compound & symmetry & case & functional & remark & result & measured \\
\hline
CaAlGaPo$_4$ & I222 & - & PET-MAD-S 1.6+D3(BJ) (machine-learned potential) & - & bulk modulus 27 GPa & - \\
MnCo & Pm-3m & - & DFT (LDA) & - & cell volume per atom 11 Å³/atom & - \\
MgLa$_2$TiO$_6$ & C2/m & +2.4% strain along the [001] axis, no transverse cell relaxation & DFT-PBEsol & without LO-TO splitting & ω$_{max}$(Γ) 689 cm^-1 & unstrained MgLa2TiO6 (P21/c): highest zone-centre phonon = 722.2 cm⁻¹ (powder, Raman) \\
Pd$_3$PtAl$_8$ & Pm$\bar{3}$m & - & SCAN+rVV10 & doubtful & density of states N(E) averaged over approximately E$_F$ ± 0.4 eV 0.312 states/eV per atom & - \\